When tetragonal AuAgCu₂ in P4/mmm, No. 123 is calculated with r²SCAN, the lattice constant a is 4.012 Å, the lattice constant c is 3.590 Å, the density is 12.41 g/cm³ and the mean distance to the nearest neighbour is 2.692 Å. When LiIrBi2O6 in R3 is calculated with r²SCAN, the lattice constant a is 5.601 Å, the lattice constant c is 13.94 Å, the density is 9.378 g/cm³, the mean distance to the nearest neighbour is 2.055 Å, the shortest distance from O to its first shell of neighbours is 1.978 Å and the longest distance from O to its first shell of neighbours is 2.030 Å. In experiments on Ca3N2 (cubic, Ia-3), the density is 2.63 g/cm³ (X-ray). When Ca3N2 in P-3m1 is calculated with r²SCAN, the lattice constant a is 3.896 Å, the lattice constant c is 6.560 Å, the density is 2.855 g/cm³ and the mean distance to the nearest neighbour is 2.425 Å. We ran r²SCAN on orthorhombic GaBiO₄ in Cmmm, No. 65 and found that its lattice constant a is 6.555 Å, its lattice constant b is 6.686 Å, its lattice constant c is 3.218 Å, its density is 8.071 g/cm³, its mean distance to the nearest neighbour is 2.001 Å and its shortest distance from Ga to its first shell of neighbours is 1.970 Å. When orthorhombic Ta₅V in Cmmm, No. 65 (+1.5% biaxial strain parallel to (010)) is calculated with r²SCAN, the lattice constant a is 4.693 Å, the lattice constant b is 13.55 Å, the lattice constant c is 3.307 Å, the density is 15.09 g/cm³, the mean distance to the nearest neighbour is 2.761 Å and the shortest distance from Ta to its first shell of neighbours is 2.715 Å. When NiAu2Zn in P4/mmm is calculated with r²SCAN, the lattice constant a is 3.959 Å, the lattice constant c is 3.740 Å, the density is 14.67 g/cm³ and the mean distance to the nearest neighbour is 2.723 Å. Measurements on unstrained In6WO12 (R-3) find a = 9.472, c = 8.939 Å (diffraction). When rhombohedral In₆WO₁₂ in R3̄, No. 148 (-1.5% biaxial strain parallel to (0001)) is calculated with r²SCAN, the lattice constant a is 9.375 Å, the lattice constant c is 9.073 Å, the density is 7.680 g/cm³, the mean distance to the nearest neighbour is 2.005 Å, the shortest distance from W to its first shell of neighbours is 1.922 Å and the longest distance from W to its first shell of neighbours is 1.922 Å. We ran r²SCAN on hexagonal Ni₃In₂Ge in P6/mmm, No. 191 and found that its lattice constant a is 4.984 Å, its lattice constant c is 4.475 Å, its density is 8.251 g/cm³ and its mean distance to the nearest neighbour is 2.548 Å. Experimentally, TiO2 (Pbcn) has a = 4.531, b = 5.501, c = 4.906 Å (powder, on the paper's own axes). Experimentally, unstrained TiO2 (α-PbO2 type, Pbcn) has a density of 4350 kg/m³ (theoretical density from unit cell). When TiO2-II in Pbcn (-1% biaxial strain in the (001) plane) is calculated with r²SCAN, the lattice constant a is 4.500 Å, the lattice constant b is 5.458 Å, the lattice constant c is 4.935 Å, the density is 4.376 g/cm³, the mean distance to the nearest neighbour is 1.867 Å and the shortest distance from Ti to its first shell of neighbours is 1.867 Å. When unstrained VPt (P4/mmm) is measured, a = 2.694, c = 3.88 Å (diffraction). When VPt in P4/mmm (-2% uniaxial strain along [001]) is calculated with r²SCAN, the lattice constant a is 2.698 Å, the lattice constant c is 3.808 Å, the density is 14.74 g/cm³, the mean distance to the nearest neighbour is 2.695 Å, the shortest distance from Pt to its first shell of neighbours is 2.695 Å and the longest distance from Pt to its first shell of neighbours is 2.698 Å. When B6P (boron carbide type, R-3m) at ambient pressure is measured, a = 5.984, c = 11.85 Å (300 K, X-ray diffraction) and the density is 2.597 g/cm³ (300 K, X-ray). We ran GGA-PBEsol on B6P in R-3m (at 10 GPa) and found that its lattice constant a is 5.889 Å, its lattice constant c is 11.57 Å, its density is 2.746 g/cm³, its mean distance to the nearest neighbour is 1.733 Å, its shortest distance from P to its first shell of neighbours is 1.879 Å and its longest distance from P to its first shell of neighbours is 1.879 Å. When BaCa3Se4 in P4/mmm (at 2 GPa) is calculated with HSE, the lattice constant a is 4.313 Å, the lattice constant c is 12.07 Å, the density is 4.243 g/cm³ and the mean distance to the nearest neighbour is 2.934 Å.